Calculated properties

[SCAN] SbAuNiSn [P3m1]: volume = 19.4 Å³/atom
[PET-OMat-S (machine-learned potential)] FeZn2Zr3 [P4/mmm]: volume = 17.8 Å³/atom
[r2SCAN meta-GGA] PbS2Sn [R-3m]: volume = 25.6 Å³/atom
[MACE-MPA-0 (machine-learned potential)] GeOSr3 [Imma]: volume = 25.8 Å³/atom; vs measured: GeOSr3 (Pnma): volume = 25.73 Å³/atom (diffraction)
[PET-MAD-S 1.6 (machine-learned potential)] LaCuIn3 [I4mm]: volume = 23.5 Å³/atom
[BEEF-vdW] AsGa2InN2 [Imm2]: volume = 16.8 Å³/atom
[B3LYP] Cl6GeK2Zn [R3], -1.5% biaxial strain parallel to (10-10): volume = 35.0 Å³/atom
[DFT (PBEsol)] Cd2STe3Zn2 [Pmm2]: volume = 28.4 Å³/atom
[MACE-MPA-0 (machine-learned potential)] L12 Co3Ti [Pm-3m], +0.75% biaxial strain parallel to (001): volume = 11.7 Å³/atom; vs measured: unstrained Co3Ti (Pm-3m): volume = 11.80 Å³/atom (diffraction)
[HSE06 hybrid DFT] CuNbRh2 [P4/mmm]: volume = 13.9 Å³/atom
[r2SCAN meta-GGA] Pb2S3Se2Zn3 [R3m]: volume = 25.9 Å³/atom
[r²SCAN+D4] SrCu2O2 [I41/amd], -1.6% uniaxial strain along [110]: volume = 14.3 Å³/atom
[SOGGA11] Cd3HgSTe3 [P3m1]: volume = 35.6 Å³/atom
[r2SCAN meta-GGA] YZrAs2 [C2/m]: volume = 22.2 Å³/atom
[EAM (force field)] Ag2Cu3Pt [P2/m]: volume = 14.0 Å³/atom
[HSE06 hybrid DFT] CoGeMg [P4/nmm], +0.75% biaxial strain parallel to (001): volume = 15.3 Å³/atom
[DFT-LDA] Cd2S3TeZn2 [R3m], -2% biaxial strain parallel to (0001): volume = 22.8 Å³/atom
[r2SCAN meta-GGA] KNaO6Zr2 [Cm]: volume = 14.1 Å³/atom
[r2SCAN meta-GGA] Hf2TiRu3Al6 [Imm2]: volume = 15.2 Å³/atom
[optB88-vdW] AsSeTlZn [R3m]: volume = 27.9 Å³/atom
[PET-OMAD-S (machine-learned potential)] CdSSe2TeZn3 [Cm]: volume = 24.3 Å³/atom
[DFT-LDA] HP1-S2Si [P21/c], uniaxially strained by +2.4% along [010]: volume = 21.7 Å³/atom; vs measured: unstrained S2Si (I-42d): volume = 21.34 Å³/atom (diffraction)
[r2SCAN meta-GGA] NaO [C2/m]: volume = 13.5 Å³/atom; vs measured: NaO (P-62m): volume = 12.48 Å³/atom (diffraction)
[MACE-MPA-0 (machine-learned potential)] Al3CuNiPt [Amm2]: volume = 13.6 Å³/atom